Crystal & Space group & Case & Theory & Remark & Result & experimental value \\
\hline
ZrTi3Si4 & Cmc21 & As substituting for Si (site 3 of 3), 1 in 16 & DFT (PBE) & - & DOS near E$_F$ (about ±0.4 eV) 0.418 states/eV per atom & - \\
Ru$_4$Co$_3$ & No. 166 & (11$\bar{2}$0) surface, 5.2 Å thick layer & r2SCAN meta-GGA & - & magnetic moment 0.89 Bohr magnetons per atom & - \\
Ni$_3$In$_2$S$_2$ shandite & - & point defect Al$_\text{In}$ (6-fold site), site fraction 1/8 & DFT (PBE) & - & DOS near E$_F$ (about ±0.4 eV) 0.481 states/eV per atom & - \\
Al$_8$C$_3$Ge$_3$ & No. 8 & - & SCAN & doubtful: it includes the strain energy of another functional's geometry & formation energy 0.07 eV/atom & - \\
Fe2P-type dipalladium silicide & - & - & MACE-MPA-0 (machine-learned potential) & - & V/N 14.5 Å³/atom & volume 13.94 Å³/atom (diffraction) \\
VNbO4 & F222 & - & SCAN & - & DOS near E$_F$ (about ±0.4 eV) 0.289 states/eV per atom; spin polarization near the Fermi level 89.18 %; highest spin magnetic moment among all atomic sites 1.807 Bohr magnetons & - \\
L12 TiZn$_3$ & No. 221 & (111) surface, 6.7 Å thick layer & DFT (PBE) & - & WF 3.92 eV & - \\
Pb$_4$S$_3$Se & No. 47 & - & r2SCAN meta-GGA & - & V/N 27.4 Å³/atom & - \\
palladium & - & slab model of the (10$\bar{1}$0) surface, approximately 14 Å thick, with Ru on the outermost Pd sites & DFT (PBE) & - & DOS near E$_F$ (about ±0.2 eV) 1.868 states/eV per atom; spin polarization near the Fermi level -24.32 %; highest spin magnetic moment among all atomic sites 1.534 Bohr magnetons & - \\
lautite (CuAsS) & Pnma & neutral Cu interstitial, 24-atom cell, from the pure elements & PET-MAD-S 1.6 (machine-learned potential) & - & formation energy E$_f$ 1.42 eV & - \\
TaNbN$_2$ & No. 174 & point defect C$_\text{N}$, 5.56% C doping & DFT (PBEsol) & - & DOS near E$_F$ (about ±0.4 eV) 0.101 states/eV per atom & - \\
monoclinic ordered GeS$_{0.25}$Se$_{0.25}$Te$_{0.5}$ & Pm, No. 6 & - & DFT-LDA & - & effective mass of electrons 0.21 mₑ & - \\
Ta$_2$AgCu$_3$ & No. 156 & point defect W$_\text{Ta}$ (next to 3 Ag, 3 Cu and 6 Ta), 25% W doping & WC & - & DOS near E$_F$ (about ±0.4 eV) 0.562 states/eV per atom & - \\
MoGe2 & Pnma & - & WC & - & DOS near E$_F$ (about ±0.4 eV) 0.145 states/eV per atom & - \\
In$_3$Ga$_3$As$_2$P$_4$ & No. 8 & - & HSE06 hybrid DFT & - & theoretical energy band gap 1.23 eV & - \\
Ba$_2$ZnMoO$_6$ & No. 225 & (110) surface, 5.8 Å thick layer & DFT (PBE) & - & mean nearest-neighbor separation 2.065 angstrom; film thickness measured between the outermost atomic centers 5.307 angstrom; minimum distance between any two atoms 1.771 angstrom & - \\